Calculated properties

[PBEsol] InMnF4 (P-43m) (remark: not the ground state): volume = 18 Å³ per atom
[CHGNet 0.3.0 (machine-learned potential)] stannite Cu2S4SnZn, +1.6% biaxial strain in the (001) plane: volume = 20 Å³ per atom [measured: unstrained Cu2S4SnZn (I-4): volume 20.02 Å³/atom (293 K, diffraction)]
[PBE] Ca2Fe2Sn6Zn (Cmcm): volume = 24 Å³ per atom
[PBEsol] TaTi3Si4 (Pmmm), -3% uniaxial strain along [100]: volume = 14 Å³ per atom
[MACE-MPA-0 (machine-learned potential)] MgSe2Zn (P3m1): volume = 26 Å³ per atom
[PBEsol] CdSeTeZn (P3m1): volume = 28 Å³ per atom
[PBEsol] MoO6Re (P4/mmm): volume = 13 Å³ per atom
[PET-OMAD-S (machine-learned potential)] Ba2NbO6Zr (P4/mmm), -2.4% biaxial strain in the (100) plane: volume = 14 Å³ per atom
[MACE-MPA-0+D3(BJ) (machine-learned potential)] MoSSe (P-6m2), -1% biaxial strain in the (0001) plane: volume = 19 Å³ per atom
[PBEsol] Ni7PdSi8 (Cm), -1% biaxial strain in the (001) plane: volume = 12 Å³ per atom
[PBEsol] Ca2Cr2O5 (Pbam), -1% biaxial strain in the (001) plane (remark: not the ground state): volume = 11 Å³ per atom
[PBE] CLiNi3 (Pm-3m): volume = 11 Å³ per atom
[PBE+U] AgCrF6Rb2 (Fm-3m): volume = 17 Å³ per atom
[LAK] MgO2Zn (P4/mmm): volume = 10 Å³ per atom
[PBEsol] Si7Sn (Amm2): volume = 22 Å³ per atom
[PET-MAD-S 1.6 (machine-learned potential)] AlGa3O6 (Cm): volume = 10 Å³ per atom
[PBEsol] C2MgO6Rb2 (R-3m): volume = 13 Å³ per atom
[SevenNet-0 (machine-learned potential)] Li2NbS6Ta (R-3), -1.5% uniaxial strain along [0001]: volume = 19 Å³ per atom
[WC] CuMn3Zn4 (Cmmm): volume = 13 Å³ per atom
[r2SCAN] cubic PbTiO3 (Pm-3m): volume = 12 Å³ per atom [measured: PbTiO3 (P4mm): volume 12.63 Å³/atom (diffraction)]
[PET-OMAD-S (machine-learned potential)] Pd2Si2Sr (I4/mmm): volume = 18 Å³ per atom
[PBE] YInSc2Al2N6 (C2), -1.6% uniaxial strain along [010]: volume = 11 Å³ per atom
[PET-MAD-S 1.6 (machine-learned potential)] Sc2Nb2Al3 (P6/mmm): volume = 18 Å³ per atom
[MACE-MPA-0 (machine-learned potential)] AgAs2AuBa2 (P-6m2): volume = 28 Å³ per atom
[PBE] rock-salt HfN: volume = 12 Å³ per atom [measured: volume 11.53 Å³/atom (diffraction)]
[MACE-MPA-0 (machine-learned potential)] AlMn3Ni4 (Im-3m): volume = 13 Å³ per atom
[PBEsol] W2Nb2Si3Ge (Pmm2): volume = 15 Å³ per atom
[PET-OMat-S+D3(BJ) (machine-learned potential)] GaInS2 (P-6m2), +2.25% biaxial strain in the (0001) plane: volume = 25 Å³ per atom
[PBE] Mg3O4Zn (R-3m): volume = 10 Å³ per atom
[MACE-MPA-0 (machine-learned potential)] rock-salt OV, -3% biaxial strain in the (110) plane: volume = 11 Å³ per atom [measured: unstrained OV (Fm-3m): volume 8.57 Å³/atom (diffraction)]
[WC] LaCuOS (P4/nmm): volume = 16 Å³ per atom [measured: volume 17.00 Å³/atom (diffraction)]
[SevenNet-l3i5 (machine-learned potential)] CoF4Li (P2_1/c), -2% uniaxial strain along [010]: volume = 11 Å³ per atom [measured: unstrained CoF4Li (P21/c): volume 10.65 Å³/atom (diffraction)]